First-principles data

MACE-MPA-0 (machine-learned potential) gives CaZnTeO5 (C2/c, monoclinic) a mean atomic volume of 13.6 Å³/atom.

DFT-HSE06 gives Mg4Cd4S4TeSe3 (I4/mmm, tetragonal) a mean atomic volume of 21.3 Å³/atom.

DFT (LDA) predicts that Li2ZnGeS4 (C2) has a mean atomic volume of 19.2 Å³/atom. Experiment gives Li2ZnGeS4 (Pc) a volume of 19.84 Å³/atom (296 K, diffraction).

DFT-PBEsol gives ScPO4 (Cmcm, orthorhombic) a mean atomic volume of 11.8 Å³/atom. Experiment gives ScPO4 (I41/amd) a volume of 10.50 Å³/atom (diffraction).